Simulation summary

formula	symmetry	system	measured	functional	remark	result
(010) CdCsF5K2 surface	Immm, #71	9.6-Å-thick slab	-	r²SCAN	-	electron affinity 2.7 eV
InO4V-I	-	-	a = 10.271, b = 9.403, c = 7.038 Å (powder X-ray diffraction, on the paper's own axes)	HSE06	-	lattice constant a 10.29 Å; lattice constant b 9.427 Å; lattice constant c 7.042 Å; β of the conventional cell 104.7 °
SrPtZn	P63/mmc	-	-	PET-OMat-S (machine-learned potential)	-	bulk modulus 59 GPa
AlRu3Ti2	P4/mmm, #123	-	-	HSE06	doubtful: it includes the strain energy of another functional's geometry	formation energy -1.0 eV/atom
scheelite-type F4LiSc	-	O at the F position, 1 of 16 replaced	-	r²SCAN	-	lattice constant a 4.991 Å; lattice constant c 10.03 Å; mean distance from the doped site to its nearest neighbour 1.923 Å; change in volume per atom 0.601 %
Mg2Mn2SeTe3	Fmm2, #42	-	-	GGA-PBEsol	not the ground state	computed band gap 0.6 eV
(001) O4TiW surface	P21, #4	5.1-Å-thick slab	-	MACE-MPA-0 (machine-learned potential)	doubtful	surface energy 1.4 J/m2
Ga2In2S3Se	-	Ge at the Ga position (next to 1 In and 3 S) in a sheet, 12.5% Ge doping	-	LDA	doubtful	work function 5.0 eV
AgCu2	P3112	(0001) surface, 13.0 Å film	-	r²SCAN	-	mean distance to the nearest neighbour 2.582 Å; distance between the film's outermost nuclei 11.13 Å; shortest distance between two atoms 2.535 Å
(11-20) CdS4Zn3 surface	R3m, #160	9.6-Å-thick slab	-	r²SCAN+D3(BJ)	-	ionization potential 6.3 eV
PbTe	Cmcm, #63	Cl at the Te position, 1 of 16 replaced	-	r²SCAN	doubtful: it includes the strain energy of another functional's geometry	substitution energy -0.4 eV
CdMg6O8Zn	Cmmm, #65	Cu at the Mg position (site 2 of 2), 1 of 12 replaced	-	HSE06	doubtful	computed widest gap near the Fermi level 3.010 eV
Ge3Si	R-3, #148	-	-	GGA-PBEsol	-	density of states within about 0.4 eV of the Fermi level 0.216 states/eV per atom
Co5Rh2Ru3	P3m1, #156	Au at the Co position (site 3 of 5), 6.67% Au doping	-	r²SCAN	-	lattice constant a 2.639 Å; lattice constant c 20.87 Å; mean distance from the doped site to its 12 nearest neighbours 2.661 Å; change in volume per atom 1.910 %
Ti2CoGa	P4/mmm	(110) surface, 7.8 Å film	-	r²SCAN	-	mean distance to the nearest neighbour 2.520 Å; distance between the film's outermost nuclei 6.016 Å; shortest distance between two atoms 2.450 Å
CoAl2Si2	C2/m	(010) surface, 3.7 Å film	-	r²SCAN	-	mean distance to the nearest neighbour 2.330 Å; distance between the film's outermost nuclei 2.985 Å; shortest distance between two atoms 2.253 Å